Calculated properties

- LiCrSe₂ in P3̄m1: hybrid DFT (HSE06) a-axis lattice constant 3.682 angstrom, c-axis length 6.255 angstrom, crystal density 4.905 g/cm3, avg. NN distance rNN 2.595 angstrom, closest atom–atom distance 2.548 angstrom [experimental value: a = 3.654, c = 6.289 Å (300 K, neutron powder diffraction)]
- 21R-carborundum in R3m, Na incorporated on the Si sublattice (site 6 of 7), 14.3% Na: DFT (r2SCAN) a-axis lattice constant 3.081 angstrom, c-axis length 57.68 angstrom
- CrNi3 in P4/mmm, Co substituting for Ni (next to 12 Ni), 1 in 27: DFT-PBEsol a-axis lattice constant 2.429 angstrom, c-axis length 7.108 angstrom, mean dopant-site bond length (CN = 12) 2.454 angstrom, change in average atomic volume 0.096 %
- Cs₂GeI₄ in I4/mmm: DFT (r2SCAN) a-axis lattice constant 5.890 angstrom, c-axis length 19.25 angstrom
- zinc(II) oxalate in P2₁/c: r2SCAN+D3(BJ) a-axis lattice constant 5.338 angstrom, cell parameter along the b axis 5.042 angstrom, c-axis length 6.096 angstrom
- BaMnP in P4/nmm: DFT-PBEsol a-axis lattice constant 3.770 angstrom, c-axis length 10.17 angstrom, crystal density 5.129 g/cm3, avg. NN distance rNN 2.567 angstrom, closest atom–atom distance 2.281 angstrom
- ordered Hf₂.₅Zr₀.₅Co₂ in P4/mmm, Mn incorporated on the Co sublattice (14-fold site), 1 in 16: DFT-PBEsol a-axis lattice constant 3.139 angstrom, c-axis length 16.59 angstrom, mean dopant-site bond length (CN = 14) 2.877 angstrom, change in average atomic volume -0.190 %
- zinc-blende gallium(III) nitride in F4̄3m: DFT (r2SCAN) a-axis lattice constant 4.506 angstrom [experimental value: a = 4.52 Å (3C, 298 K)]
- MoVSe₃Te in P3m1, Fe incorporated on the vanadium sublattice, 1 in 4: rev-vdW-DF2 a-axis lattice constant 3.355 angstrom, c-axis length 12.99 angstrom, mean dopant-site bond length (CN = 6) 2.446 angstrom, change in average atomic volume -1.140 %
- zinc orthogermanate in I4₁/amd, B incorporated on the Ge sublattice, 1 in 4: DFT (r2SCAN) a-axis lattice constant 5.814 angstrom, c-axis length 8.225 angstrom, mean dopant-site bond length (CN = 4) 1.538 angstrom, change in average atomic volume -4.337 %
- SrGe2 in Pnma: DFT (r2SCAN) a-axis lattice constant 8.775 angstrom, cell parameter along the b axis 6.592 angstrom, c-axis length 11.24 angstrom [experimental value: a = 8.74, c = 11.24 Å (on the paper's own axes)]
- SrV3O7 in Pmmn, Nb substituting for V (9-fold site), 1 in 12: DFT (r2SCAN) a-axis lattice constant 5.281 angstrom, cell parameter along the b axis 10.50 angstrom, c-axis length 5.448 angstrom, average nearest-neighbor distance at the doped site 1.769 angstrom, change in average atomic volume 1.034 %
- SnSi₃CGe₃ in Amm2, In incorporated on the Si sublattice (4-fold site), 1 in 12: DFT-PBEsol a-axis lattice constant 3.682 angstrom, cell parameter along the b axis 8.202 angstrom, c-axis length 10.03 angstrom, mean dopant-site bond length (CN = 2) 2.460 angstrom, change in average atomic volume 2.925 %
- Mo₅B₂P in Fmmm, Se incorporated on the P sublattice, 1 in 4: DFT (r2SCAN) a-axis lattice constant 8.461 angstrom, cell parameter along the b axis 8.464 angstrom, c-axis length 11.16 angstrom, mean dopant-site bond length (CN = 10) 2.643 angstrom, change in average atomic volume 1.031 %
- beta-niobium subcarbide, N incorporated on the C sublattice (site 2 of 2), 1 in 9: DFT (r2SCAN) a-axis lattice constant 5.421 angstrom, c-axis length 4.942 angstrom, mean dopant-site bond length (CN = 6) 2.174 angstrom, change in average atomic volume -0.463 %
- La₃In₂Ge in P3̄m1: DFT (r2SCAN) a-axis lattice constant 5.452 angstrom, c-axis length 6.796 angstrom, crystal density 6.824 g/cm3, avg. NN distance rNN 3.264 angstrom, closest atom–atom distance 3.258 angstrom